Simulation summary

At the r2SCAN level, Ga2PSb [I-42d] shows a shear modulus of 45 GPa and a modulus of elasticity of 110 GPa.
According to r2SCAN, Cs3Pb2RbSi2 [I-4c2] has a magnetic moment of 0.00 μB per atom.
According to r²SCANh, of the electrons alone, at long wavelengths, BCdNaSe3 [P-1] has a Δn of 0.451 and an index of refraction of 2.243.
At the r2SCAN level, Cu3GaNi2Zn4 [P4/mmm] shows an average volume per atom of 12.2 Å³ per atom.
According to Boltzmann equation in PET-MAD, on a structure that the potential relaxed and DFT didn't, Cs2SiSnTe4 [P21/c] (temperature: 300) has a Tr(κL)/3 at 300 K (BTE, ML interatomic potential) of 0.16 W m-1 K-1, a phonon thermal conductivity in the direction of highest conductivity at 300 K from Boltzmann transport calculations with an ML potential of 0.16 W m-1 K-1, a smallest principal value of the MLIP-based BTE lattice thermal conductivity tensor at 300 K of 0.16 W m-1 K-1, a κph anisotropy ratio (max/min, 300 K, MLFF + BTE) of 1.04, a directionally averaged lattice thermal conductivity κL of the isotopically pure crystal at 300 K from the phonon BTE with an ML potential of 0.16 W m-1 K-1 and a mean relative phonon linewidth at 300 K (BTE, machine-learning potential) of 7.54 %.
At the r²SCAN, without spin-orbit coupling, over all directions level, Hf3N2O3 [Cmcm] shows an effective mass of electrons of 1.17 mₑ.
According to r2SCAN, the (100) facet of Co4Cr2O9 [Pbcn] has a surface formation energy of 1.54 J/m2.
According to r2SCAN, CaHf2N3 [P-3m1] has a D_calc of 9.78 g/cm^3, a decomposition energy ΔEd (compound minus competing phases) of -9 meV/atom, a cohesive energy of the solid of 6.76 eV per atom and an electronic density of states at the Fermi level N(EF) of 0.17 per eV per atom.
At the r²SCAN, from the Fermi surface level, Ti2InN [P4/nmm] shows a mean plasma energy ħω_p of 2.21 eV.
According to Ziman's formula (on r²SCAN's electron-phonon coupling, with PBEsol's spin-orbit correction), Au2La3Pd7 [P4/mmm] (spin-orbit: if heavy) has a relative increase in electron-phonon resistivity with temperature at 300 K in r²SCAN (spin-orbit correction included, if any) of 0.346 % per K.
At the HSE06 level, MgN2Ru [Pna21] shows a ΔHf of -0.03 eV per atom.
At the r2SCAN level, BaY4Ga2Te4 [P63/mmc] shows a magnetic moment of 0.00 μB per atom.
At the Boltzmann equation in r²SCAN+U, with O's mass set to 4 level, copper(II) oxide [P42/mmc] (temperature: 300, mass of: O, mass: 4.0) shows a mean fractional linewidth ⟨Γ/ω⟩ at T = 300 K from the phonon BTE (r2SCAN+U, one element assigned a different mass) of 0.60 %, a κC/(κP + κC) at T = 300 K (phonon BTE, r2SCAN+U, mass substitution on one element) of 0.36 %, a four-phonon scattering fraction for heat-carrying phonons at 300 K (BTE, r2SCAN+U, one element's mass changed) of 6.8 % and a phonon MFP at 50% κL accumulation at 300 K from the r2SCAN+U BTE with the atomic mass of one element modified of 99.2 nm.
According to G0W0 from r²SCAN, Ba5Br4Sn [I4/m] (start: r²SCAN) has a Fermi-level renormalisation factor Z from single-shot GW on r²SCAN of 0.65, a G0W0 band narrowing at the Fermi level (r2SCAN starting point) of 2 % and a G0W0 occupied bandwidth (r2SCAN starting point) of 1.85 eV.
According to r2SCAN, metaboric acid [Cc] has an average volume per atom of 7.0 Å³ per atom. In the lab, HBO2 (P21/c) shows a volume of 8.79 Å³/atom (183 K, diffraction).
According to r2SCAN, Nd2O5PdPt [P42/m] has a D_calc of 9.12 g/cm^3 and a decomposition energy ΔEd (compound minus competing phases) of -7 meV/atom.
According to r2SCAN, wurtzite aluminium phosphide has an average volume per atom of 20.6 Å³ per atom.
At the r²SCAN+U level, CuGd2O6Ti [P21/m] shows a site magnetic moment (max.) of 6.85 Bohr magnetons, a spontaneous magnetization of 0.00 T and an energy of the lowest non-ferromagnetic order relative to the ferromagnetic state of -15 meV per magnetic atom.
According to r²SCAN+U with independent particles and r²SCAN+U's gap, CuO3Sm [Pnma] has a difference in optical absorption threshold between polarizations of 0.13 eV, an ε∞ (IPA) of 9.71, an abs. coeff. (589 nm) of 26.50 per μm and a theoretical maximum solar cell efficiency for a film 50 nm thick of 7.4 %.
According to r2SCAN, HfO6Pt2 [P-31m] has a LTC in the direction of easiest heat flow at 300 K from the phonon Boltzmann equation at the r2SCAN level of 35.24 W m-1 K-1 and a lattice heat conductivity over linear thermal expansivity (λ_lat/α) at 300 K with the r2SCAN functional of 8.11 MW/m.
At the r2SCAN level, ThSi2-type barium digermanide [I41/amd] shows an average volume per atom of 28.2 Å³ per atom. Experimentally, BaGe2 (I41/amd) has a volume of 27.76 Å³/atom (diffraction).
At the AMSET without the carriers' screening of phonons (r²SCAN's bands fitted to HSE06's, with spin-orbit coupling) level, In2KSe3TeTl [C2] (temperature: 600, bands: hse06, carriers: electrons, doping: 19) shows a μn at 600 K from AMSET of 11 cm²/Vs, an AMSET electron mobility along the second-best axis at 600 K of 8 cm²/Vs, a Fröhlich scattering fraction for electrons in the impurity-free crystal at 600 K of 97 %, a Fröhlich scattering rate for electrons in the pristine material at 600 K of 339.3 per ps, a μe (n = 10¹⁹ cm⁻³, 600 K, AMSET) of 11 cm²/Vs and an electrical conductivity at an electron concentration of 10¹⁹ cm⁻³ and 600 K (AMSET) of 18 S/cm.
According to r²SCAN, static, by perturbation theory, BeCs8O16Ti4Zn3 [I-4] has a max. static d_eff (all polarizations parallel) of 6.13 pm/V and a static Kurtz–Perry effective NLO coefficient dKP of 4.49 pm/V.
At the r2SCAN level, delafossite CuLaO2 shows a shear modulus of 27 GPa and a modulus of elasticity of 75 GPa.
At the PBEsol level, AuGaLi [P63/mmc] shows an average volume per atom of 15.8 Å³ per atom.
At the r2SCAN level, B2O5Pd2 [Pmma] shows a magnetic moment of 0.00 μB per atom.
At the r2SCAN level, CoSbTe [P2/m] shows an average volume per atom of 21.0 Å³ per atom.
According to r2SCAN, C2NbZr [P4/nmm] (spin-orbit: if heavy) has a logarithmic average phonon frequency ω_log in r2SCAN, including any spin-orbit correction of 19.7 meV, a clean-limit London penetration depth (r2SCAN, with any spin-orbit correction) of 54 nm, a clean-limit coherence length (r2SCAN, with any SOC correction) of 23 nm, a spread of the SC gap Δ(k) over the FS (r2SCAN, incl. any SOC correction) of 59 % and a product λ⟨ω²⟩ of EPC constant and mean square phonon frequency in r2SCAN, with any SOC correction of 1352 meV².
According to r²SCAN+rVV10, AlAu3CuGa3Te8 [P-4] has a shear modulus of 22 GPa and a modulus of elasticity of 58 GPa.
According to r2SCAN, CoFe3S4 [I-42m] has a D_calc of 3.97 g/cm^3, a cohesive energy of the solid of 4.32 eV per atom and an electronic density of states at the Fermi level N(EF) of 0.033 per eV per atom.
According to r2SCAN, Cs8HgIn10 [P4/nnc] has an average volume per atom of 48.0 Å³ per atom.
At the r²SCAN's bands fitted to HSE06's (with spin-orbit coupling) level, Cs4CdGa12Sb6P4 [I-43m] (temperature: 900, bands: hse06, carriers: electrons, doping: 19) shows a HSE06+SOC band gap of the bands used of 1.36 eV.